First-principles data

* orthorhombic Ti2ZrBa3O9 in Amm2: DFT-PBE V/N 14 Å^3/atom
* cubic Cd2Zr in Fd-3m: DFT (LDA) V/N 20 Å^3/atom
* rhombohedral B2NP in R3m, (0001) in-plane biaxial strain of -1%: PET-MAD-S 1.6 (machine-learned potential) V/N 9 Å^3/atom
* orthorhombic Zr4O7Te in Pmm2, +2.4% strain applied along the [010] axis: PET-OMAD-S (machine-learned potential) V/N 14 Å^3/atom
* rhombohedral Sn5Ge4Pb in R3m: DFT-PBEsol V/N 30 Å^3/atom
* purple gold (Al2Au), +1.6% strain applied along the [001] axis: DFT-PBE V/N 19 Å^3/atom; vs expt.: unstrained Al2Au (Fm-3m): volume = 18.00 Å³/atom (diffraction)
* 1T-PtS2 in P-3m1: rev-vdW-DF2 V/N 18 Å^3/atom; vs expt.: volume = 18.26 Å³/atom (diffraction)
* trigonal GaInSSe in P3m1, (0001) in-plane biaxial strain of +1.2%: MACE-MPA-0+D3(BJ) (machine-learned potential) V/N 26 Å^3/atom
* orthorhombic HfSi2O6 in C222, +2% strain applied along the [010] axis: DFT-PBE V/N 17 Å^3/atom
* trigonal Hg3Cd3Se2Te4 in P3m1: DFT-PBEsol V/N 32 Å^3/atom
* Ag3Pd3Sn2 in Pmm2: AM05 V/N 17 Å^3/atom
* rhombohedral HfZr4N5 in R-3m: DFT (LDA) V/N 12 Å^3/atom
* HfTiO4 in C2/m, -2.4% biaxial strain in the (001) plane: DFT-PBEsol V/N 12 Å^3/atom
* tetragonal SnFe2V in I4/mmm, (100) in-plane biaxial strain of +0.5%: SevenNet-l3i5 (machine-learned potential) V/N 13 Å^3/atom; vs expt.: unstrained SnFe2V (Fm-3m): volume = 13.23 Å³/atom (diffraction)
* SrFe2HfO6 in P4/mmm: MACE-MPA-0 (machine-learned potential) V/N 12 Å^3/atom
* rhombohedral TaTi2Hf2N5 in R3m: DFT (LDA) V/N 10 Å^3/atom
* cubic AlFeLa2O6 in Fm-3m: DFT-PBEsol (remark: doubtful) V/N 11 Å^3/atom
* tetragonal SnSiGe2 in I-42d: DFT-r2SCAN V/N 25 Å^3/atom
* LiAlHf2O6 in Pmm2: DFT-PBEsol V/N 13 Å^3/atom
* orthorhombic ZrSi2O6 in C222: PET-OMAD-S (machine-learned potential) V/N 17 Å^3/atom
* 2H-InAs: PET-MAD-S 1.6 (machine-learned potential) V/N 28 Å^3/atom; vs expt.: InAs (F-43m): volume = 27.79 Å³/atom (diffraction)
* alpha-MnTe, (0001) in-plane biaxial strain of +1.6%: DFT-PBE V/N 24 Å^3/atom; vs expt.: unstrained MnTe (P63/mmc): volume = 24.89 Å³/atom (diffraction)
* CuAu-ordered InGaP2 in P-4m2: DFT (LDA) V/N 22 Å^3/atom
* hexagonal GaAs in P63/mmc: PET-MAD-S 1.6 (machine-learned potential) V/N 19 Å^3/atom; vs expt.: GaAs (F-43m): volume = 22.59 Å³/atom (diffraction)